| crystal | symmetry | case | experiment | theory | volume [Å³ per atom] |
|---|---|---|---|---|---|
| famatinite Cu₃S₄Sb | - | - | volume = 19.49 Å³/atom (diffraction) | vdW-DF2 | 22.7 |
| platinum | Fm3̄m | at 2.5 GPa | Pt (Fm-3m) at ambient pressure: volume = 15.08 Å³/atom (diffraction) | PET-OMAD-S (machine-learned potential) | 14.9 |
| rock salt scandium monoselenide | - | - | volume = 20.09 Å³/atom (diffraction) | DFT (PBEsol) | 19.6 |
| delta-AlHO₂ | Pmn2₁ | (001)-plane biaxial strain: +1.5% | unstrained AlHO2 (Pmn21): volume = 7.05 Å³/atom (diffraction) | DFT (PBEsol) | 7.1 |